Calculated properties

Calculations on monoclinic As3La6P in Cm, monoclinic (+0.5% uniaxial strain along [100]) with BEEF-vdW yield a volume of 33 Å³/atom.
Calculations on monoclinic sulfur dioxide in P21, monoclinic (at 3 GPa) with HSE06+D3 yield a calculated smallest direct gap of 4.420 eV.
Calculations on rhombohedral Ba3O8P2 in R-3m, rhombohedral with mTASK yield a calculated smallest direct gap of 7.587 eV.
With DFT (PBEsol), we obtain for MgBeGe2P4 in I-4 (+2% biaxial strain in the (110) plane) (remark: without LO-TO splitting) a highest zone-center phonon frequency of 512 cm-1.
With SevenNet-0 (machine-learned potential), we obtain for scheelite-type yttrium orthovanadate (remark: without LO-TO splitting) a highest zone-center phonon frequency of 788 cm-1. Measurements on it find a highest zone-centre phonon of 829 cm⁻¹ (Raman).
Calculations on rhombohedral BiCl6CsCu2 in R-3, rhombohedral (at 1 GPa) with r2SCAN meta-GGA yield a mean electronic relative permittivity of 3.381, a long-wavelength refractive index (mean over directions) of 1.839 and a birefringence (extraordinary less ordinary index) of -0.294.
With DFT (PBEsol), we obtain for B5N3P2 in Imm2 a formation energy of -0.6 eV/atom.
With HSE06 hybrid DFT, we obtain for hexagonal GeLa2SnZn2 in P-6m2, hexagonal (remark: doubtful: it includes the strain energy of another functional's geometry) a formation energy of -0.7 eV/atom.
With DFT-LDA, we obtain for orthorhombic AlScZr4 in Cmmm, orthorhombic a density of states within about 0.2 eV of the Fermi level of 1.296 states/eV per atom.
With MS2, we obtain for InAl4PSb4 in I-4 a calculated band gap of 1.5 eV.
Calculations on TiPdGe in F-43m (+1.5% biaxial strain in the (110) plane, other dimensions held) with DFT (PBEsol) yield a calculated smallest direct gap of 1.378 eV.
With DFT (PBEsol), we obtain for monoclinic MgPbS2 in C2/m, monoclinic a volume of 22 Å³/atom.
With r2SCAN+rVV10, we obtain for 2H-silicon carbide (+0.75% biaxial strain in the (11-20) plane) a volume of 10 Å³/atom. As measured, unstrained SiC (P63mc) has a volume of 10.34 Å³/atom (diffraction).
With DFT (PBEsol), we obtain for rhombohedral CdHg3Te4 in R3m, rhombohedral (remark: without LO-TO splitting) a highest zone-center phonon frequency of 147 cm-1.
With HSE06 hybrid DFT, we obtain for rhombohedral BBe2F2FrO3 in R32, rhombohedral (+2% biaxial strain in the (0001) plane, other dimensions held) a calculated smallest direct gap of 7.226 eV.
With HSE06 hybrid DFT, we obtain for BaCaTe2 in P4/mmm a calculated band gap of 2.3 eV.
With r2SCAN meta-GGA, we obtain for wurtzite BeSe in P63mc (+1.5% biaxial strain in the (11-20) plane) a lattice constant a of 3.678 Å, a lattice constant c of 6.100 Å, a density of 4.134 g/cm³, a mean distance to the nearest neighbour of 2.244 Å, a shortest distance from Se to its first shell of neighbours of 2.244 Å and a longest distance from Se to its first shell of neighbours of 2.276 Å. Experiment gives unstrained BeSe (sphalerite, F-43m) a density of 4.315 g/cm³.
Calculations on tetragonal Hf5Ta3V4 in I4mm, tetragonal with LAK (remark: doubtful: it includes the strain energy of another functional's geometry) yield a formation energy of 0.1 eV/atom.
Calculations on monoclinic LiNa2O3 in Cm, monoclinic with G0W0+BSE yield a binding energy of the lowest direct exciton of 2.645 eV, an energy of the lowest bright exciton of 4.640 eV and a refractive index at 589 nm with excitons of 1.522.
Calculations on triclinic Cd2Mg4Se5Te in P1, triclinic (-1% uniaxial strain along [001]) with MACE-MPA-0 (machine-learned potential) yield a volume of 29 Å³/atom.
Calculations on ScInCu2O4 in P-6m2 (2 + 2 superlattice) with DFT (PBEsol) yield a volume of 13 Å³/atom.
With DFT (PBEsol), we obtain for tetragonal AlCHfSc2 in P4/mmm, tetragonal (remark: without LO-TO splitting) a highest zone-center phonon frequency of 585 cm-1.
Calculations on trigonal NbS3TeV in P3m1, trigonal with rVV10 yield a density of 4.858 g/cm³, a mean distance to the nearest neighbour of 2.500 Å, a lattice constant a of 3.404 Å, a lattice constant c of 12.53 Å and a mean distance from the Nb site to its 6 nearest neighbours of 2.511 Å.
With vdW-DF2, we obtain for cubic lithium rubidium sulfate in F-43m, cubic (remark: without LO-TO splitting) a highest zone-center phonon frequency of 1012 cm-1.